First-principles data

crystal	space group	system	theory	remark	result	measured
perovskite YVO3	Pnma	-	r2SCAN meta-GGA	-	cell parameter a 5.671 angstrom; lattice parameter b 7.527 angstrom; length of lattice vector c 5.259 angstrom; density ρ 5.558 g/cm3; average nearest-neighbor distance 2.032 angstrom; shortest nearest-neighbor distance 1.979 angstrom	a = 5.278, b = 5.606, c = 7.574 Å (orthorhombic distorted perovskite (GdFeO3 type), 295 K, Pbnm setting, neutron powder diffraction, on the paper's own axes)
HfVS2Se2	Pm	-	r2SCAN+D3(BJ)	-	cell parameter a 5.963 angstrom; lattice parameter b 3.518 angstrom; length of lattice vector c 6.101 angstrom; density ρ 5.858 g/cm3; average nearest-neighbor distance 2.465 angstrom; β angle of the conventional unit cell 90.14 °	-
intermetallic Co2Pt3Ni2	R3m	Au_Pt (next to 3 Ni and 9 Pt), 16.7% Au	DFT (PBEsol)	-	cell parameter a 2.657 angstrom; length of lattice vector c 44.31 angstrom; mean distance between the dopant and its 12 nearest neighbours 2.736 angstrom; ΔV/V (per-atom volumes) 1.092 %	-
SrRh6SbAs3	P-6m2	-	r2SCAN meta-GGA	-	cell parameter a 7.360 angstrom; length of lattice vector c 3.882 angstrom	-
lead tin selenide Pb5Sn2Se7	C2/m	-	r2SCAN meta-GGA	-	cell parameter a 7.512 angstrom; lattice parameter b 30.38 angstrom; length of lattice vector c 4.336 angstrom	-
intermetallic Zr2IrCo	P4/mmm	Sc_Zr, 1 in 16	r2SCAN meta-GGA	not the ground state	cell parameter a 4.588 angstrom; length of lattice vector c 3.284 angstrom; mean distance between the dopant and its 8 nearest neighbours 2.834 angstrom; ΔV/V (per-atom volumes) -0.306 %	-
cadmium zinc sulfide Cd4ZnS5	Cm	Ag_Cd (site 4 of 4), 1 in 12	r2SCAN meta-GGA	-	cell parameter a 7.033 angstrom; lattice parameter b 4.061 angstrom; length of lattice vector c 16.98 angstrom; mean distance between the dopant and its 4 nearest neighbours 2.498 angstrom; ΔV/V (per-atom volumes) -0.725 %	-
L10 VIr	-	Co_V, 1 in 16	r2SCAN meta-GGA	-	cell parameter a 2.734 angstrom; length of lattice vector c 3.634 angstrom; mean distance between the dopant and its 12 nearest neighbours 2.646 angstrom; ΔV/V (per-atom volumes) -0.435 %	-